First-principles data

compound & symmetry & system & measured & functional & remark & atomic volume [A^3/atom] \\
\hline
Li$_{4}$Cl$_{3}$Br & No. 12 & +2.4% biaxial strain in the (010) plane & - & GGA-PBEsol & - & 18 \\
Ti$_{3}$NbCo$_{8}$ & No. 160 & -3% biaxial strain in the (11-20) plane & - & GGA-PBEsol & - & 11 \\
AuO2F6 & P-1 & - & volume = 13.27 Å³/atom (diffraction) & rev-vdW-DF2 & - & 13 \\
La3Fe4Al7 & Immm & - & - & GGA-PBE & - & 19 \\
Mn$_{6}$AgZnN$_{2}$ & No. 123 & +2.4% uniaxial strain along [100] & - & GGA-PBEsol & - & 11 \\
In2AlPSb2 & C2/m & at 4 GPa & - & PET-MAD-S 1.6 (machine-learned potential) & - & 24 \\
Au$_{2}$BC$_{2}$ & No. 139 & - & - & GGA-PBEsol & doubtful: it relaxed to a cell whose proportions differ from the given one's by over 8% & 13 \\
HfNbN2 & P-6m2 & +1% biaxial strain in the (0001) plane & - & PET-OMat-S (machine-learned potential) & - & 11 \\
SnPbGe$_{2}$ & No. 160 & +1% uniaxial strain along [0001] & - & revTPSS & - & 31 \\
Ti$_{3}$Hf$_{2}$C$_{2}$N$_{3}$ & No. 139 & +1.6% biaxial strain in the (001) plane & - & LAK & - & 11 \\
MgZnW2O8 & P2 & - & - & GGA-PBEsol & - & 11 \\
Ba$_{3}$Pb$_{3}$Nb$_{4}$S$_{16}$ & No. 12 & - & - & GGA-PBE & - & 29 \\
TiSnS$_{4}$ & No. 74 & +1% uniaxial strain along [001] & - & DFT-LDA & - & 20 \\
wurtzite SnC & - & +1.5% biaxial strain in the (0001) plane & - & optB88-vdW & - & 17 \\
Cd4SSeTe2 & P3m1 & - & - & PET-OMat-S (machine-learned potential) & - & 32 \\
NaPb3 & P4/mmm & -2.25% biaxial strain in the (110) plane & unstrained NaPb3 (Pm-3m): volume = 29.13 Å³/atom (diffraction) & GGA-PBEsol & - & 28 \\